Simulation summary

We ran DFT (PBEsol) on fluorine substituting for oxygen (next to 2 Si and 1 Ti) in TiGeSi2O8 (Immm, orthorhombic) (1 of 24 replaced) and found that its cell spin magnetic moment is 1 μB and its maximum atom-resolved spin moment is 0.212 μB.
When the (001) face of Ag2In5 (C2/m, monoclinic) (d_slab = 14.2 Å) is calculated with DFT (PBEsol), the mean nearest-neighbour (NN) spacing is 2.919 Å, the height difference between the highest and lowest nuclei in the film is 13.35 Å and the min. internuclear distance is 2.834 Å.
We ran DFT (PBEsol) on aluminum substituting for zinc (site 4 of 4) in MgZn2O3 (P3m1, trigonal) (1 of 12 replaced) and found that its cell parameter a is 3.262 Å, its lattice parameter c is 15.45 Å, its ⟨d⟩ from the doped site to its 4 NNs is 1.804 Å and its atomic volume change ΔΩ/Ω0 is 0.026 %.
When Ta2Nb2As3P (P1, triclinic) is calculated with PET-MAD-S 1.6 (machine-learned potential), the E_f is -0.8 eV/atom.
When SnSi2Ge3 (Cm, monoclinic) is calculated with DFT (PBEsol) (remark: without LO-TO splitting), the highest optical phonon frequency at Γ is 457 1/cm.
As measured, ZnI2 (I41/acd) has a band gap of 4.75 eV. We ran SCAN on ZnI2 (P4_2/nmc, tetragonal) and found that its computed band-gap energy is 2.8 eV.
As measured, KCl (Fm-3m) has an ionisation energy of 8.72 eV (photoelectric threshold). We ran HSE06@PBE on the (110) face of B2 KCl (d_slab = 13.6 Å) and found that its ionisation energy is 6.6 eV.
Experimentally, CdS (P63mc) has a volume of 25.12 Å³/atom (diffraction). We ran DFT (PBE) on wurtzite CdS (P63mc) and found that its cell volume per atom is 26 A^3/atom.